Simulation summary

## InAl2As2Sb in I-4m2, (100) facet, t_film = 4.2 Å
PBEsol results
surface formation energy: 0.55 J/m2

## Co3CuNi4 in P2/m
r²SCAN results
remark: doubtful: it includes the strain energy of another functional's geometry
formation energy: 0.04 eV/atom

## Mn6N in C2/m, neutral vacancy on the nitrogen sublattice, supercell of 28 atoms, under manganese-rich conditions
PBEsol results
remark: doubtful: the cells may be in different spin or electronic states, so their differences needn't come from the stated change
formation enthalpy: -0.28 eV

## chalcopyrite MgSiAs2 in I-42d, gallium at the magnesium position, substitution level 1/16
PBEsol results
computed largest Eg near the Fermi energy: 1.031 eV
computed energy gap between occupied and unoccupied states: 0.000 eV
experimental value: undoped MgSiAs2 (I-42d): band gap 1.83 eV

## CdPdPt2O6 in Cmmm, aluminum at the cadmium position, substitution level 1/4
r²SCAN results
computed largest Eg near the Fermi energy: 0.821 eV
computed energy gap between occupied and unoccupied states: 0.000 eV

## Ba2CaPt7Al2 in R-3m
HSE06 results
electronic DOS in a window of about ±0.4 eV centered on the Fermi energy: 0.290 states/eV per atom

## YNi4ZnSn2 in R-3m, (11-20) surface, 8.4 Å film
HISS results
WF: 4.38 eV

## Ga4NAs2Sb in I-4, selenium at the antimony position, substitution level 1/4
HSE06 results
computed largest Eg near the Fermi energy: 0.289 eV
computed energy gap between occupied and unoccupied states: 0.000 eV

## URh2Ge2 in P4/nmm
HSE06 results
remark: not the ground state
electronic DOS in a window of about ±0.2 eV centered on the Fermi energy: 0.347 states/eV per atom
degree of spin polarisation around EF: 8.44 %
maximum atom-resolved spin moment: 2.151 μ_B

## Pd3AuTe8 in C2/m, neutral vacancy on the tellurium sublattice (site 3 of 3), 36-atom supercell
r²SCAN results
electronic DOS in a window of about ±0.4 eV centered on the Fermi energy: 0.479 states/eV per atom

## scheelite-type LuVO4
HSE12s results
computed minimum direct band gap: 4.646 eV
experimental value: LuVO4 (I41/amd): band gap 3.76 eV (optical absorption)

## HfPd2Cu in I4/mmm, (100) facet, t_film = 3.9 Å
r2SCAN+SOC results
remark: doubtful: it includes the strain energy of another functional's geometry
surface formation energy: 2.08 J/m2

## NiAg7 in Fmmm
HSE12s results
computed band gap: 0.00 eV

## TaV3Pt4 in Fmm2
MS0 results
electronic DOS in a window of about ±0.4 eV centered on the Fermi energy: 0.878 states/eV per atom

## MnAlSi in I4mm
r²SCAN results
lowest optical-branch frequency at the BZ center (negative for an imaginary mode): 313.9 1/cm

## Ru2Al3 in I4/mmm, lead at the ruthenium position, substitution level 1/18
r²SCAN results
lattice parameter along the a axis: 3.099 Å
unit-cell parameter c: 14.41 Å
mean distance between the dopant and its 14 nearest neighbours: 2.907 Å
change in average atomic volume: 2.340 %